Computed values

According to HSE06 with spin-orbit coupling, β-trimagnesium diarsenide (P-3m1) has a calculated electronic band gap of 1.50 eV. In experiments on Mg3As2 (cubic, Ia-3), the band gap is 2.6 eV.

According to r2SCAN+U, WMoO6 (tungsten molybdenum oxide) (R3) has a calculated electronic band gap of 2.69 eV.

At the r2SCAN+rVV10 level, CsAgZrS3 (cesium silver zirconium sulfide) (Cmcm) shows a calculated electronic band gap of 1.06 eV.

According to DD-r2SCANH with spin-orbit coupling, delafossite copper(I) gallium oxide has a calculated electronic band gap of 2.83 eV. In the lab, it shows a band gap of 2.55 eV (powder, optical absorption).

According to SCAN, tetragonal calcium wolframate has a calculated electronic band gap of 4.66 eV.

According to r2SCAN, Ti2Co3Ga intermetallic (P-3m1) has a calculated electronic band gap of 0.00 eV.

At the HSE06 level, CaSn2Cl6 (calcium tin chloride) (P42/mnm) shows a calculated electronic band gap of 3.65 eV.

According to HSE06, Ca2TiO4 (calcium titanium oxide) (P21/c) has a calculated electronic band gap of 5.96 eV.

According to HSE06, Sr4Li4Sb3As (P63/mmc) has a calculated electronic band gap of 1.50 eV.

According to HSE06, indium orthotantalate (InTaO4) (P4/m) has a calculated electronic band gap of 4.94 eV.

At the r2SCAN+rVV10 level, TlYS2 (R-3m) shows a calculated electronic band gap of 1.73 eV.

At the HSE06 level, Al4CuBiAg2O12 (Immm) shows a calculated electronic band gap of 2.20 eV.

At the r2SCAN+rVV10 level, Cs2ZnHfS4 (cesium zinc hafnium sulfide) (Fddd) shows a calculated electronic band gap of 3.46 eV.

At the HSE06 level, Al15Ga16Si2As31 (P1) shows a calculated electronic band gap of 1.83 eV.

At the HSE06 level, Nd3Cu2Hf(PO4)(SO4)3(TeO3)4 (P1) (remark: 4f levels left out) shows a calculated electronic band gap of 4.07 eV.

According to r2SCAN+rVV10, Sr7Bi2S10 (strontium bismuth sulfide) (C2) (spin polarisation off) has a calculated electronic band gap of 1.14 eV.